Simulation summary

formula  space group  system  method  remark  volume [Å³/atom]  expt.
ordered Mo0.75W0.25S2  Imm2, orthorhombic  -  rVV10  -  18.6  -
HfTi3CN2  P1  -0.8% uniaxial strain along [100]  DFT-PBEsol  -  11.4  -
Sc5SnS4  I4/m  -  DFT-PBEsol  -  18.6  -
AuCu3-type lanthanum tristannide  -  -  PET-OMat-S (machine-learned potential)  -  27.9  volume = 27.34 Å³/atom (diffraction)
Si3 Sr2  Cmcm, orthorhombic  -  DFT-PBEsol  -  23.9  -
C17H15NS4  P1, triclinic  -  rVV10  doubtful: the cell isn't fully relaxed  11.1  -
elemental fluorine (F)  R-3m, rhombohedral  -  rVV10  doubtful: two programs disagree under rVV10  14.2  -
Ag2 Al2 Co1  Imm2, orthorhombic  -  DFT (r2SCAN)  -  14.8  -
Pb2CdSeO6  Fm-3m  -  rev-vdW-DF2  -  13.1  -
ordered Ta2.5Nb1.5N3  C2/m, monoclinic  -  DFT (r2SCAN)  -  11.8  -
Co4 Ni1 Rh1  P-6m2, hexagonal  -  HSEsol  -  11.9  -
Al1 Bi1 Hf1 Pt2 Zr1  I-4, tetragonal  -2% axial strain in the [001] direction  DFT-PBEsol  -  20.7  -
Co2 Fe9 Ni1  P4/mmm, tetragonal  -  SevenNet-0 (machine-learned potential)  -  11.6  -
Ti2 W1  P-1, triclinic  -  PET-MAD-S 1.6 (machine-learned potential)  -  16.6  -
Cs2 Sc1 Te4 Y1  P-3m1, trigonal  -  DFT (r2SCAN)  -  38.0  -
Au3 Co1 In3 Ni3  P3m1, trigonal  -  DFT-PBEsol  -  16.2  -
Ag2 Li1 Mg3  P4/mmm, tetragonal  -  PET-OMat-S (machine-learned potential)  -  18.9  -
B1 Ga2 In1 N4  P-4m2, tetragonal  -  DFT (r2SCAN)  -  10.8  -
Ba1 Hf1 S4 Sr1  P21/m, monoclinic  -  DFT (r2SCAN)  -  29.2  -
phenyl cyanide (C7H5N)  Pc, monoclinic  -  PET-MAD-S 1.6+D3(BJ) (machine-learned potential)  -  10.5  volume = 10.72 Å³/atom (135 K, diffraction)
strontium hexafluorogermanate (SrGeF6)  Fm-3m, cubic  -  hybrid DFT (HSE06)  -  18.7  -
fluorite-type germanium(IV) oxide  -  -  DFT-PBEsol  -  9.1  GeO2 (P42/mnm): volume = 9.23 Å³/atom (diffraction)
vacancy-ordered double perovskite Rb2SeBr6  -  -  DFT (r2SCAN)  -  33.3  -
Mg1 O4 Sr3  Pm-3m, cubic  -  hybrid DFT (HSE06)  -  15.7  -
Pt5 Ta1  C2/m, monoclinic  -  PET-OMat-S (machine-learned potential)  -  15.8  -
Co1 Fe2 Ni8  C2/m, monoclinic  -  SevenNet-l3i5 (machine-learned potential)  -  10.9  -
Fe4 Ni1 Pt4  I4/mmm, tetragonal  at 8 gigapascals  PET-OMat-S (machine-learned potential)  -  12.5  -
Cu2HgSiO4  Pmn21  -0.75% uniaxial strain along [010]  DFT (r2SCAN)  -  12.0  -
As2 Ga3 P1  P-3m1, trigonal  -  PET-OMat-S (machine-learned potential)  -  18.8  -
C12H16CdN2O8  C2/m, monoclinic  at 4.5 gigapascals  rVV10  -  8.3  C12H16CdN2O8 (C2/m) at ambient pressure: volume = 9.86 Å³/atom (293 K, diffraction)
Ru2 Ta1  P6422, hexagonal  -  DFT-PBEsol  -  15.0  -
Ga8 Ru1 U2  P4/mmm, tetragonal  -  PET-OMat-S (machine-learned potential)  not the ground state  18.8  volume = 18.53 Å³/atom (diffraction)